Compound  Space group  Case  Functional  Remark  Result  measured
intermetallic TiMo$_3$  #225  -  DFT (r2SCAN)  -  cell volume per atom 15.6 Å³/atom  -
ZnMg$_3$SeTe$_2$S  #6  -  DFT-PBEsol  -  CBM effective mass 0.17 m₀  -
rubidium gold silicide RbAu$_3$Si  #160  (11$\bar{2}$0)-plane biaxial strain: +0.5%  hybrid DFT (HSE06)  -  cell volume per atom 23.8 Å³/atom  -
K2Rb2SeTe  R3m  -  AM05  -  CBM effective mass 0.32 m₀  -
Sc$_2$SiGeSe$_6$  #146  (0001)-plane biaxial strain: -1.5%  r²SCAN+D3(BJ)  -  lowest Γ-point phonon frequency excluding acoustic modes (imaginary reported as negative) 82.00 cm-1  -
intermetallic CoNi$_2$Ga$_3$  #123  -  DFT (r2SCAN)  -  lowest Γ-point phonon frequency excluding acoustic modes (imaginary reported as negative) 108.7 cm-1  -
rubidium potassium technetium oxide Rb$_2$KTcO$_4$  #82  at 10 GPa  PET-OMat-S (machine-learned potential)  -  cell volume per atom 16.9 Å³/atom  -
LuB$_2$C$_2$  #140  -  DFT (r2SCAN)  -  electronic DOS in a window of about ±0.2 eV centered on the Fermi energy 0.151 states/eV per atom  -
lanthanum palladium oxide La$_4$Pd$_3$O$_8$  #139  (001)-plane biaxial strain: +1.6%  DFT (r2SCAN)  -  lattice parameter a 4.206 Å; c lattice constant 25.47 Å; crystallographic density D$_x$ 7.392 g/cm^3; mean nearest-neighbour (NN) spacing 2.248 Å; shortest O–neighbor distance in the first coordination shell 2.103 Å; d$_{max}$ from O to its first coordination shell 2.413 Å  -
rhombohedral LaAlO$_3$  #167  (10$\bar{1}$0)-plane biaxial strain: +0.8%  DFT (r2SCAN)  -  strain energy per atom 1.064 meV/atom; average of the two in-plane principal stresses (tension taken as positive) 2.749 GPa  -
Hg4SSeTe2  R-3m  at 1.5 GPa  hybrid DFT (HSE06)  -  electronic DOS in a window of about ±0.2 eV centered on the Fermi energy 0.439 states/eV per atom  -
MgScCu2  P63/mmc  -  DFT (LDA)  -  electronic DOS in a window of about ±0.2 eV centered on the Fermi energy 0.749 states/eV per atom  -
AgSc2AsSe2  I-4m2  on the lattice of AgGa2AsSe2  r²SCAN+SOC  -  calculated band gap 0.87 eV  -
intermetallic TaAg$_2$  #63  -  DFT-PBEsol  -  lowest Γ-point phonon frequency excluding acoustic modes (imaginary reported as negative) 58.07 cm-1; λ$_{ep}$ 0.382; electron mean free path (EMFP) at 300 K 4.518 nm  -
strontium magnesium oxide Sr$_2$Mg$_3$O$_5$  #71  -  DFT (r2SCAN)  -  elastic-constant Debye temperature T$_D$ 568.4 K  -
BP  R-3m  -  hybrid DFT (HSE06)  doubtful: it includes the strain energy of another functional's geometry  formation enthalpy -0.38 eV atom⁻¹  BP (cubic, F-43m): formation enthalpy = -115.5 kJ/mol (298 K)
intermetallic WMoRu$_2$  #47  -  DFT (r2SCAN)  -  cell volume per atom 14.7 Å³/atom  -
LaSeCl  Pmmn  -  SevenNet-0+D3(BJ) (machine-learned potential)  doubtful: it relaxed to a cell whose proportions differ from the given one's by over 8%  cell volume per atom 29.3 Å³/atom  -
cobalt nitride CoN  #216  at 3 GPa  AM05  -  cell volume per atom 9.1 Å³/atom  -
MgAl2O4  Cmcm  -  TM  -  cell volume per atom 8.5 Å³/atom  MgAl2O4 (Fd-3m): volume = 9.45 Å³/atom (diffraction)
TiPtPd  P4/nmm  -  DFT-PBEsol  -  lowest Γ-point phonon frequency excluding acoustic modes (imaginary reported as negative) 77.65 cm-1  -
LaMnAs  P4/nmm  -  DFT (LDA)  -  electronic DOS in a window of about ±0.2 eV centered on the Fermi energy 0.878 states/eV per atom; electron spin polarization in an energy window around E$_F$ -35.43 %; maximum local spin moment 1.474 μ_B  -
magnesium cadmium zinc oxide Mg$_2$CdZn$_3$O$_6$  #156  -  MACE-MPA-0 (machine-learned potential)  without LO-TO splitting  highest-frequency Γ mode without LO–TO splitting 530 cm-1  -
CsMg4Bi3  P4/mmm  -  MACE-MPA-0 (machine-learned potential)  -  lowest Γ-point phonon frequency excluding acoustic modes (imaginary reported as negative) 37.06 cm-1  -